[HISS] La2NiGaO6 (C2/m), neutral missing O atom (V_O) (site 1 of 2), 40-site supercell (remark: doubtful): net μ_spin per cell = 4 Bohr magnetons
[GGA-PBEsol] Mg2ZnNiF8 (P-1): maximum atom-resolved spin moment = 1.704 Bohr magnetons
[GGA-PBEsol] YAuSi (P63mc), Zr substituting for Y, 1 in 8: a-axis lattice constant = 4.224 Å, lattice parameter c = 7.668 Å, mean dopant–neighbour distance over the 12 closest atoms = 3.049 Å, volume change per atom = -1.191 %
[HSE] ThCl4 (I41/a), (001) surface, 12.8 Å film: CBM depth below vacuum = 3.80 eV
[GGA-PBEsol] Zn3S2Te (P3m1): stiffness matrix element C13 = 38.44 GPa, stiffness matrix element C33 = 124.3 GPa, stiffness matrix element C44 = 24.84 GPa, Poisson's ratio (Voigt–Reuss–Hill average) = 0.302
[HSE12] Sc3Ir2Ni (P-3m1), Pd substituting for Ir (site 2 of 3), 1 in 12: density of states N(E) averaged over approximately E_F ± 0.4 eV = 0.376 states/eV per atom
[AM05] Hf4Co7Ge6 (Im-3m), Sb-on-Co substitution (Sb_Co) (6-fold site), on 1 of 14 sublattice sites: density of states N(E) averaged over approximately E_F ± 0.4 eV = 0.718 states/eV per atom
[HSE] Ga3NAsSb (Imm2), (100) surface, 11.2 Å thick film (remark: doubtful: it includes the strain energy of another functional's geometry): specific surface energy = 0.22 J/m^2
[MEAM (force field)] MoPd12 (Im-3): cell volume per atom = 15.4 Å³ per atom
[GGA-PBEsol] La3In2, (010) film, thickness ≈ 7 Å, Ga substituted for the outermost In: mean nearest-neighbour (NN) spacing = 2.940 Å, z_max − z_min of the atomic positions = 6.017 Å, nearest-neighbour distance from a substitution site to the rest of the slab = 2.693 Å
[r²SCAN] rutile lead(IV) oxide, (001) surface, 6.8 Å thick film: specific surface energy = 1.26 J/m^2
[GGA-PBEsol] Sr2Pd (I4/mcm), (100) surface, 7.4 Å film: electron work function = 2.52 eV
[HSEsol] Pb2HfRuO6 (I4/m), (100) surface, 8.5 Å film: maximum atom-resolved spin moment = 1.292 Bohr magnetons
[PBEsol+DMFT] FeAuSb4 (P21/c): highest long-lived on-site d-electron moment in the paramagnetic (PM) phase = 0.390 Bohr magnetons, maximum short-time (τ = 0) d-shell moment = 1.695 Bohr magnetons, quasi-particle mass in units of the bare band mass = 1.254
[BLYP] wolframite indium orthotantalate (P2/c), C-on-O substitution (C_O) (next to 1 In and 2 Ta), on 1 of 16 sublattice sites (remark: doubtful): computed maximum gap around the Fermi energy = 0.765 eV
[rVV10] Al2Se3 (Cmc21): cell volume per atom = 23.7 Å³ per atom; vs expt.: Al2Se3 (Cc): volume 24.63 Å³/atom (diffraction)
[PBEsol+DMFT] L10 NiFe, Ge-on-Ni substitution (Ge_Ni), 25% Ge doping: highest long-lived on-site d-electron moment in the paramagnetic (PM) phase = 1.988 Bohr magnetons, maximum short-time (τ = 0) d-shell moment = 2.438 Bohr magnetons
[HSE] CsHBr2 (I4/mcm): bulk modulus K = 9 GPa
[Stillinger-Weber (force field)] Hg3ZnTe4 (R3m), (11-20) surface, 11.3 Å thick film: specific surface energy = 0.47 J/m^2
[r²SCAN] FeCo2B4 (Immm): magnetic moment = 0.37 Bohr magnetons per atom
[r²SCAN] AgZn2GaO4 (I-42m), (100) surface, 4.8 Å thick film: specific surface energy = 1.32 J/m^2
[r²SCAN] Ga6AlP4As3 (Imm2), In-on-Ga substitution (In_Ga) (site 6 of 6), on 1 of 12 sublattice sites: a-axis lattice constant = 3.945 Å, cell parameter along the b axis = 3.944 Å, lattice parameter c = 39.03 Å, mean dopant–neighbour distance over the 4 closest atoms = 2.526 Å, volume change per atom = 1.728 %
[r2SCAN+D3(BJ)] MgHg2Te3 (P3m1), neutral missing Mg atom (V_Mg) (site 1 of 2), 48 atoms per supercell, pure elements as reference (remark: doubtful: it includes the strain energy of another functional's geometry): formation energy = 3.72 eV
[vdW-DF2] PtAu2 (P-3m1): density of states N(E) averaged over approximately E_F ± 0.2 eV = 0.414 states/eV per atom, average Fermi velocity = 8.271 10⁵ m/s
[HSE12s] IrCoZn6 (Pmm2), Ga-on-Zn substitution (Ga_Zn) (site 1 of 4), on 1 of 24 sublattice sites (remark: doubtful: the cells may be in different spin or electronic states, so their differences needn't come from the stated change): density of states N(E) averaged over approximately E_F ± 0.4 eV = 0.318 states/eV per atom
[GGA-PBEsol] MgHfAs2 (R-3m), (10-10) surface, 5.5 Å thick film: mean nearest-neighbour (NN) spacing = 2.588 Å, height difference between the highest and lowest nuclei in the film = 5.280 Å, minimum distance between any two atoms = 2.511 Å
[r2SCAN+SOC] BaSrPtZn (R3m), (11-20) surface, 8.9 Å thick film: density of states N(E) averaged over approximately E_F ± 0.2 eV = 0.511 states/eV per atom
[SOGGA] Cu7Al6 (R-3m), Co-on-Cu substitution (Co_Cu) (12-fold site), on 1 of 28 sublattice sites (remark: doubtful: it includes the strain energy of another functional's geometry): substitution energy E_sub = -0.42 eV
[GGA-PBEsol] Al3B2As5 (Imm2), (100) surface, 3.7 Å thick film: CBM depth below vacuum = 4.08 eV
[optB88-vdW] TaW3Se6Te2 (P3m1), As-on-Te substitution (As_Te) (next to 3 Ta), on 1 of 6 sublattice sites: density of states N(E) averaged over approximately E_F ± 0.4 eV = 0.267 states/eV per atom
[HSEsol] Ni2AuSn4 (R-3m), (11-20) surface, 4.2 Å thick film (remark: doubtful: it includes the strain energy of another functional's geometry): specific surface energy = 0.99 J/m^2
[GGA-PBEsol] LaPt4Ni (P6/mmm): bulk modulus K = 198 GPa